Calculated properties

PBEsol run on zinc blende Si0.5Ge0.5 (F-43m) (remark: without LO-TO splitting) finished: top zone-centre optical mode = 406 1/cm; vs experiment: Si0.5Ge0.5 (diamond-type random alloy, Fd-3m): highest zone-centre phonon 490 cm⁻¹ (film, 300 K, Raman scattering)
PBE+U run on GdV2Fe10 (Immm) finished: magnetic moment per atom = 0.75 μ_B/atom; vs experiment: GdV2Fe10 (ThMn12 type, I4/mmm): saturation moment per atom 0.687 μB (4.2 K)
PBEsol run on HgCl2, free-standing 2D crystal finished: EA = 5.07 eV
PBE run on Li3InGa2S6, free-standing 2D crystal finished: ionization potential = 6.93 eV